Computed values

compound, space group, functional, remark, formation energy per atom [eV atom⁻¹], observed
AlN, -, GGA-PBEsol, -, -1.49, "formation enthalpy -318.4 kJ/mol, or -1.65 eV/atom (wurtzite, 300 K)"
cubic YbB6, Pm-3m, "r²SCAN, corrected for spin-orbit coupling", -, -0.49, -
pseudowollastonite-type SrSiO3, -, rVV10, -, -3.15, formation enthalpy -1633.9 kJ/mol (298 K)
Heusler Co2TiGa, -, GGA-PBEsol, -, -0.56, "formation enthalpy -216.8 kJ/mol, or -0.5617 eV/atom (powder, 298 K, high-temperature direct synthesis calorimetry)"
orthorhombic BaY2ZnO5, Pnma, DFT-LDA, -, -3.25, -
orthorhombic Cs2CuNbSe4, Fddd, HSEsol, -, -1.12, -
triclinic K2B4O7, P-1, HSEsol, -, -2.55, "K2B4O7 (phase not stated): formation enthalpy -796.9 kcal/mol (polycrystal, 298 K, solution calorimetry)"
AgVO2(IO3)2, Pccn, "HSE06, corrected for spin-orbit coupling", -, -0.78, -
Gd3Ga5O12 garnet, -, GGA-PBEsol, -, -2.59, -
orthorhombic Cs4Ge(P2Se6)2, Pca2_1, vdW-DF2, -, -0.57, -
tetragonal USi2, I4_1/amd, HSE, -, -0.60, "formation enthalpy -129.7 kJ/mol (tetragonal, 298 K)"
PtTe, R-3m, RPBE, -, -0.32, -
chalcopyrite CdGeP2, -, BLYP, -, -0.14, formation enthalpy -97.2 kJ/mol
orthorhombic Tl3AsS4, Pnma, PBE+D3, D3 may have made this false, -0.32, -
monoclinic Ni3Sn4, C2/m, OFR2, -, -0.22, formation enthalpy -168 kJ/mol (solution calorimetry in liquid tin)
farringtonite Mg3(PO4)2, P21/c, r²SCAN+D4, -, -2.90, "formation enthalpy -3780 kJ/mol (powder, 298 K, tabulated thermochemical value)"